{"formula": "Sn₄S₃Se₄Te", "sg": "P3m1, trigonal", "xc": "rev-vdW-DF2", "volume [Å³ per atom]": 25}
{"formula": "vacancy-ordered double perovskite Cs₂SnCl₆", "sg": "Fm-3m, cubic", "measured": "volume 30.97 Å³/atom (diffraction)", "xc": "r2SCAN meta-GGA", "volume [Å³ per atom]": 32}
{"formula": "Al₂B₄N₃P₃", "sg": "Cm, monoclinic", "case": "(001) biaxial strain, ε = -2%", "xc": "PBE+D3(BJ)", "volume [Å³ per atom]": 12}
{"formula": "Sc₅Mn₂B₇", "sg": "Cmmm, orthorhombic", "xc": "GGA-PBE", "volume [Å³ per atom]": 13}
{"formula": "BaMnSb₂", "sg": "I4/mmm, tetragonal", "case": "-1.5% [110] uniaxial strain", "measured": "unstrained BaMnSb2 (I4/mmm): volume 31.22 Å³/atom (diffraction)", "xc": "MACE-MPA-0 (machine-learned potential)", "volume [Å³ per atom]": 31}
{"formula": "Al₃B₅N₈", "sg": "Pmm2, orthorhombic", "case": "P = 4 GPa", "xc": "rev-vdW-DF2", "volume [Å³ per atom]": 10}
{"formula": "Mg₂PCl", "sg": "P-6m2, hexagonal", "xc": "r2SCAN meta-GGA", "volume [Å³ per atom]": 22}
{"formula": "hcp Ir", "sg": "P63/mmc", "measured": "Ir (Fm-3m): volume 14.15 Å³/atom (diffraction)", "xc": "GGA-PBEsol", "volume [Å³ per atom]": 14}
{"formula": "Ga2Al3P2As3", "sg": "R3m", "xc": "PET-MAD-S 1.6 (machine-learned potential)", "volume [Å³ per atom]": 22}
{"formula": "Ti3SiO8", "sg": "R-3", "xc": "PET-OMat-S+D3(BJ) (machine-learned potential)", "volume [Å³ per atom]": 9}
{"formula": "YNiGe₃", "sg": "Cmmm, orthorhombic", "xc": "PET-OMat-S (machine-learned potential)", "volume [Å³ per atom]": 18}
{"formula": "LiAgSe", "sg": "P2₁, monoclinic", "case": "(001) biaxial strain, ε = +1%", "xc": "GGA-PBEsol", "volume [Å³ per atom]": 18}
{"formula": "Sc₂GaY₂N₅", "sg": "I4/mmm, tetragonal", "case": "-0.5% [100] uniaxial strain", "xc": "GGA-PBEsol", "volume [Å³ per atom]": 12}
{"formula": "Nb₇Co₆ μ phase", "xc": "r2SCAN meta-GGA", "volume [Å³ per atom]": 14}
{"formula": "Hf₆NiSb₂", "sg": "P-62m, hexagonal", "case": "(0001) biaxial strain, ε = -1%", "xc": "GGA-PBEsol", "volume [Å³ per atom]": 20}
{"formula": "ZrTa", "sg": "P-3m1, trigonal", "xc": "GGA-PBE", "volume [Å³ per atom]": 21}
{"formula": "Cd₅PbSe₆", "sg": "P-3m1, trigonal", "xc": "GGA-PBEsol", "volume [Å³ per atom]": 23}
{"formula": "Ru2NbN3", "sg": "P-3m1", "xc": "GGA-PBE", "volume [Å³ per atom]": 10}
{"formula": "TiTaMo₂", "sg": "P4/mmm, tetragonal", "xc": "revPBE", "volume [Å³ per atom]": 17}
{"formula": "W₃TaFe₈", "sg": "P3m1, trigonal", "xc": "EAM (force field)", "volume [Å³ per atom]": 13}
{"formula": "Mg₃Zn₅O₈", "sg": "Cm, monoclinic", "case": "-1.5% [100] uniaxial strain", "xc": "GGA-PBEsol", "volume [Å³ per atom]": 12}
{"formula": "Pb₂HfTiO₆", "sg": "Imm2, orthorhombic", "xc": "PBE+U", "volume [Å³ per atom]": 14}
{"formula": "InS", "sg": "P6₃/mmc, hexagonal", "case": "P63/mmc starting geometry", "measured": "InS (Pnnm): volume 23.29 Å³/atom (diffraction)", "xc": "r²SCAN+rVV10", "volume [Å³ per atom]": 26}
{"formula": "Cs₂AuInBr₆", "sg": "Fm-3m, cubic", "case": "P = 1 GPa", "xc": "PET-OMat-S (machine-learned potential)", "volume [Å³ per atom]": 34}